Simulation summary

B2PSb [R3m] (+3% biaxial strain in the (0001) plane) was studied in AK13, where its computed energy band gap equals 1.2 eV. Zr3S2Se2Te2 [C2/m] was studied in HSE06+D3(BJ), where its computed energy band gap equals 0.0 eV. Within HSE06, CsK4H5 [C2/m] (-0.5% biaxial strain in the (001) plane) is found to have a computed energy band gap of 3.9 eV. Within vdW-DF2, VF5 [P4/n] (at 6 GPa) is found to have a computed energy band gap of 3.0 eV. Within TPSS, MnCoTe [F-43m] (+1.5% uniaxial strain along [111]) is found to have a computed energy band gap of 0.0 eV. PbCd3Se3Te [Pmm2] was studied in B3LYP, where its computed energy band gap equals 2.4 eV. face-centered cubic Pt (+2% uniaxial strain along [001]) was studied in HSE06, where its computed energy band gap equals 0.0 eV. As measured, unstrained Pt (Fm-3m) has a band gap of 0 eV (a metal, no gap). BaCu2P2 [I4/mmm] was studied in optB88-vdW, where its computed energy band gap equals 0.0 eV. Within HSE06, ScZrW4 [F-43m] (-0.75% biaxial strain in the (111) plane) is found to have a computed energy band gap of 0.0 eV. MgZn3O4 [Cmmm] was studied in PBE0, where its computed energy band gap equals 3.8 eV. As measured, Mg0.25Zn0.75O (alloy, wurtzite, P63mc) has a band gap of 3.8 eV (film, 300 K, optical absorption). Within HSE06, YPdP [P6_3/mmc] (+2% biaxial strain in the (0001) plane) is found to have a computed energy band gap of 0.0 eV. Within TASK, SrCaI4 [P2/m] is found to have a computed energy band gap of 5.4 eV. Na4SiCN4 [C2/m] was studied in SCAN0, where its computed energy band gap equals 3.1 eV. Within HSE12, In2Ga4AsN3Sb2 [P1] is found to have a computed energy band gap of 0.0 eV. Within DD-r2SCANH, Li2Ga2S3Se [C2] is found to have a computed energy band gap of 4.7 eV. Within HSE06, TaW4Mo [Cmm2] is found to have a computed energy band gap of 0.0 eV. Ca2NI [P6_3/mmc] was studied in HSE06, where its computed energy band gap equals 3.5 eV. Within MVS, BaMg2P2 [I4/mmm] is found to have a computed energy band gap of 1.2 eV. Sc2CrAuC [P4/mmm] (at 4 GPa) was studied in BLYP, where its computed energy band gap equals 0.0 eV. Ge2BiSbTe5 [Cm] was studied in vdW-DF2, where its computed energy band gap equals 0.4 eV. MgCd2S3 [Immm] was studied in TASK, where its computed energy band gap equals 1.9 eV. Within HISS, TiNbAgAl5 [P4/mmm] is found to have a computed energy band gap of 0.0 eV. Within B3PW91, Rb3BAs2 [C2/c] is found to have a computed energy band gap of 2.5 eV. Within DD-PBE0, GaN [R3m] (-1.6% biaxial strain in the (0001) plane) is found to have a computed energy band gap of 3.4 eV. Experiment gives unstrained GaN (phase not stated) a band gap of 3.5 eV (300 K, direct, approximate).